DFT results

Within r²SCAN+rVV10, RbCu2TaSe4 (Ama2) is found to have a calculated band-gap energy of 1.92 eV.

AgCu2VTe4 (P-42m) was studied in DFT-HSE06, where its calculated band-gap energy equals 1.09 eV.

CaMg2Te3 (P6_3/mmc) was studied in DD-r²SCANH with spin-orbit coupling, where its calculated band-gap energy equals 2.60 eV.

B35C2N35 (Pmm2) was studied in HSE06+D3, where its calculated band-gap energy equals 2.13 eV.

Li6Mo2Te3Se4 (P312) was studied in DFT-HSE06, where its calculated band-gap energy equals 0.96 eV.

Within DFT-HSE06, pseudobrookite-type Ga2TiO5 is found to have a calculated band-gap energy of 4.68 eV.

Ba6PdTi23O54 (Pm) was studied in DFT-HSE06, where its calculated band-gap energy equals 3.23 eV.

Sr3Ag2As3 (Cmcm) was studied in DFT-r2SCAN, where its calculated band-gap energy equals 0.00 eV.

HfCu6Zn2Ga4 (Immm) was studied in DFT-r2SCAN, where its calculated band-gap energy equals 0.00 eV.

Ag3SbO4 (P4_122) was studied in DFT-HSE06, where its calculated band-gap energy equals 1.07 eV.

Within DFT-HSE06, Be3AlAsTe3 (P3m1) is found to have a calculated band-gap energy of 2.48 eV.

Li3Sb4O12 (P-1) was studied in r²SCAN+rVV10, where its calculated band-gap energy equals 0.78 eV.

Within r²SCAN+rVV10, SrLa2O4 (P3m1) is found to have a calculated band-gap energy of 3.85 eV.

Within G0W0 with spin-orbit coupling, SrPbS2 (P4/mmm) is found to have a calculated band-gap energy of 0.94 eV.

Within r²SCAN+rVV10, MgF2 (I4_1/amd) is found to have a calculated band-gap energy of 7.99 eV. When MgF2 (P42/mnm) is measured, the band gap is 12.4 eV (reflectance).

LaBi5S8 (Pm) was studied in r²SCAN+rVV10 (remark: without spin-orbit coupling), where its calculated band-gap energy equals 0.06 eV.

CuAs2O4 (P42/mbc) was studied in DFT-HSE06, where its calculated band-gap energy equals 3.55 eV.

Within DFT-HSE06, RbScTe2 (I4/mcm) is found to have a calculated band-gap energy of 2.19 eV.

Within DFT-r2SCAN, ThSiPO2N3 (P2_1/c) is found to have a calculated band-gap energy of 3.86 eV.

La16In15IrO48 (P-1) was studied in r²SCANh, where its calculated band-gap energy equals 2.84 eV.

Within DFT-HSE06, CsBa4CuTa2Nb4O20 (Pm) is found to have a calculated band-gap energy of 2.05 eV.

KNaB2Te2O10 (C2) was studied in DD-r²SCANH with spin-orbit coupling, where its calculated band-gap energy equals 4.73 eV.

Within B3LYP, Ba15LaAcSn15O48 (P1) (without spin polarization) is found to have a calculated band-gap energy of 2.96 eV.

Within DFT-HSE06, NaMgF3 (Pm-3m) is found to have a calculated band-gap energy of 8.35 eV.

CaMg26O27 (Fm-3m) was studied in r²SCAN+rVV10, where its calculated band-gap energy equals 5.59 eV.

Within GW (G0W0@r²SCAN), CdInAlGeP4 (I-4) (start: r²SCAN) is found to have a calculated band-gap energy of 1.86 eV.

ZrInB (P-3m1) was studied in DFT-r2SCAN, where its calculated band-gap energy equals 0.00 eV.

Within DFT-r2SCAN, Mo4Al3B4 (Immm) is found to have a calculated band-gap energy of 0.00 eV.

RbGaH3 (P2_1/c) (start: r²SCAN) was studied in GW (G0W0@r²SCAN), where its calculated band-gap energy equals 5.96 eV.

LaCdAsSe (Pmmn) was studied in DD-r²SCANH with spin-orbit coupling, where its calculated band-gap energy equals 0.71 eV.

Within DFT-HSE06, Pb4MgSe5 (C2/m) is found to have a calculated band-gap energy of 0.96 eV.

Within DFT-HSE06, Bi2(SO4)3 (R-3) is found to have a calculated band-gap energy of 5.97 eV.